{"formula": "intermetallic CoIrAgCu", "sg": "No. 25", "xc": "LDA", "remark": "doubtful: it includes the strain energy of another functional's geometry", "ΔH_f [eV/atom]": 0.36}
{"formula": "skippenite (Bi2Se2Te)", "sg": "R-3m", "case": "+3.6% uniaxial strain along [0001], other dimensions held", "xc": "rVV10", "calculated E_g [eV]": 0.56, "measured": "unstrained Bi2Se2Te (alloy, R-3m): band gap 0.25 eV (ARPES at 10-80 K)"}
{"formula": "platinum molybdenum selenide (PtMoSe4)", "sg": "No. 12", "xc": "rVV10", "mean distance d_avg of the 6 nearest atoms from the Mo site [Å]": 2.583}
{"formula": "C32H16O6", "sg": "No. 14", "case": "under an applied pressure of 2 GPa", "xc": "r²SCAN+D3(BJ)", "calculated E_g [eV]": 0.86}